YbAl3 (Pm-3m): calculated and measured properties

### Shear modulus
| source | value | notes |
|---|---|---|
| r2SCAN | 71.7 GPa | calculated |
| PBEsol | 68 GPa | calculated |
| experiment | 73.6 GPa | polycrystal, 295 K, resonant ultrasound spectroscopy |

### Density
| source | value | notes |
|---|---|---|
| PBEsol | 5.78 g/cm³ | calculated |
| r2SCAN | 5.7 g/cm³ | calculated |
| experiment | 5.683 g/cm³ | X-ray density |

### C12
| source | value | notes |
|---|---|---|
| r2SCAN | 34.3 GPa | calculated |
| experiment | 18 GPa | cubic AuCu3-type, single crystal, 300 K, inelastic x-ray scattering |